At the r2SCAN level, SrRhAg in Imma, orthorhombic shows a plasma energy of 3.25 eV, a Fermi velocity v_F (rms) of 3.36 ×10⁵ m/s, a ρ_0 × λ of 17.5 ×10⁻¹⁶ Ω m², a minimum plasma frequency of 2.71 eV, an ω_p,max of 3.95 eV and a product of bulk resistivity and mean free path (ρ_0λ) along the optimal axis of 13.4 ×10⁻¹⁶ Ω m².
At the r2SCAN+rVV10 level, TiSe2 in R-3m, rhombohedral shows a plasma energy of 1.61 eV, a Fermi velocity v_F (rms) of 3.53 ×10⁵ m/s, a ρ_0 × λ of 79.2 ×10⁻¹⁶ Ω m², a minimum plasma frequency of 0.45 eV, an ω_p,max of 1.95 eV and a product of bulk resistivity and mean free path (ρ_0λ) along the optimal axis of 56.4 ×10⁻¹⁶ Ω m². Experiment gives TiSe2 (P-3m1) a plasma energy of 0.992 eV (single crystal, in the basal plane, 300 K, Drude-Lorentz fit to infrared reflectance).
According to r2SCAN, BaRhPtGe2 in I-4m2, tetragonal has a plasma energy of 3.67 eV, a Fermi velocity v_F (rms) of 5.13 ×10⁵ m/s, a ρ_0 × λ of 19.4 ×10⁻¹⁶ Ω m², a minimum plasma frequency of 3.19 eV, an ω_p,max of 3.89 eV and a product of bulk resistivity and mean free path (ρ_0λ) along the optimal axis of 17.3 ×10⁻¹⁶ Ω m².
At the r2SCAN level, ErS in Fm-3m, cubic shows a plasma energy of 7.27 eV, a Fermi velocity v_F (rms) of 9.84 ×10⁵ m/s and a ρ_0 × λ of 9.65 ×10⁻¹⁶ Ω m².
At the r2SCAN level, Mg3Au2In in Pmc2_1, orthorhombic shows a plasma energy of 5.90 eV, a Fermi velocity v_F (rms) of 9.81 ×10⁵ m/s, a ρ_0 × λ of 14.5 ×10⁻¹⁶ Ω m², a minimum plasma frequency of 5.35 eV, an ω_p,max of 6.60 eV and a product of bulk resistivity and mean free path (ρ_0λ) along the optimal axis of 12.0 ×10⁻¹⁶ Ω m².
According to r2SCAN, W2AlGe3 in P4mm, tetragonal has a plasma energy of 3.61 eV, a Fermi velocity v_F (rms) of 4.73 ×10⁵ m/s, a ρ_0 × λ of 18.5 ×10⁻¹⁶ Ω m², a minimum plasma frequency of 2.42 eV, an ω_p,max of 4.07 eV and a product of bulk resistivity and mean free path (ρ_0λ) along the optimal axis of 14.6 ×10⁻¹⁶ Ω m².
At the r2SCAN level, Ba2Mg6Zn in C2/m, monoclinic shows a plasma energy of 3.45 eV, a Fermi velocity v_F (rms) of 4.58 ×10⁵ m/s, a ρ_0 × λ of 20.4 ×10⁻¹⁶ Ω m², a minimum plasma frequency of 3.29 eV, an ω_p,max of 3.53 eV and a product of bulk resistivity and mean free path (ρ_0λ) along the optimal axis of 19.2 ×10⁻¹⁶ Ω m².
According to r2SCAN, EuMgRh in P-62m, hexagonal has a plasma energy of 2.22 eV, a Fermi velocity v_F (rms) of 2.02 ×10⁵ m/s, a ρ_0 × λ of 24.5 ×10⁻¹⁶ Ω m², a minimum plasma frequency of 2.11 eV, an ω_p,max of 2.41 eV and a product of bulk resistivity and mean free path (ρ_0λ) along the optimal axis of 20.7 ×10⁻¹⁶ Ω m².
According to r2SCAN, Ca4MgB3N6 in Im-3m has a plasma energy of 1.68 eV, a Fermi velocity v_F (rms) of 1.43 ×10⁵ m/s and a ρ_0 × λ of 28.9 ×10⁻¹⁶ Ω m².
According to r2SCAN, CaZn2Ge2 in C2/m, monoclinic has a plasma energy of 1.80 eV, a Fermi velocity v_F (rms) of 4.69 ×10⁵ m/s, a ρ_0 × λ of 77.7 ×10⁻¹⁶ Ω m², a minimum plasma frequency of 1.63 eV, an ω_p,max of 1.98 eV and a product of bulk resistivity and mean free path (ρ_0λ) along the optimal axis of 68.5 ×10⁻¹⁶ Ω m².
At the r2SCAN level, CaPd3Rh4O12 in Im-3, cubic shows a plasma energy of 1.51 eV, a Fermi velocity v_F (rms) of 1.31 ×10⁵ m/s, a ρ_0 × λ of 31.9 ×10⁻¹⁶ Ω m² and a transport spin polarization of -61 %.
At the r2SCAN level, BaIr2Ge2 in I4/mmm shows a plasma energy of 3.06 eV, a Fermi velocity v_F (rms) of 6.17 ×10⁵ m/s, a ρ_0 × λ of 33.4 ×10⁻¹⁶ Ω m², a minimum plasma frequency of 2.60 eV, an ω_p,max of 3.81 eV and a product of bulk resistivity and mean free path (ρ_0λ) along the optimal axis of 24.1 ×10⁻¹⁶ Ω m².